nickel tin antimonide (Ni3Sn2Sb2) (#12), under uniaxial strain of +0.5% in the [001] direction / PET-OMat-S (machine-learned potential) / atomic volume: 18.5 Å³ per atom
ordered W0.125Mo0.875 (#10), (100) biaxial strain, ε = -0.8% / MACE-MPA-0 (machine-learned potential) / atomic volume: 15.6 Å³ per atom
tin silicide (SnSi2) (#225) / DFT-PBEsol / atomic volume: 22.6 Å³ per atom
TlGaSeTe (R3m) / PET-OMAD-S+D3(BJ) (machine-learned potential) / atomic volume: 27.9 Å³ per atom
titanium tin selenide (TiSnSe4) (#74), (001) biaxial strain, ε = -2.25% / PET-MAD-S 1.6 (machine-learned potential) / atomic volume: 24.3 Å³ per atom
TaVO5 (Cm) / MACE-MPA-0+D3(BJ) (machine-learned potential) / atomic volume: 13.2 Å³ per atom [experiment: TaVO5 (Pnma): volume 16.19 Å³/atom (diffraction)]
Ce2HfO6 (Immm), +1% uniaxial strain along [100] / PET-OMat-S (machine-learned potential) / atomic volume: 12.7 Å³ per atom
titanium niobium silicide (TiNbSi4) (#22), (100) biaxial strain, ε = +1.5% / MACE-MPA-0 (machine-learned potential) / atomic volume: 14.8 Å³ per atom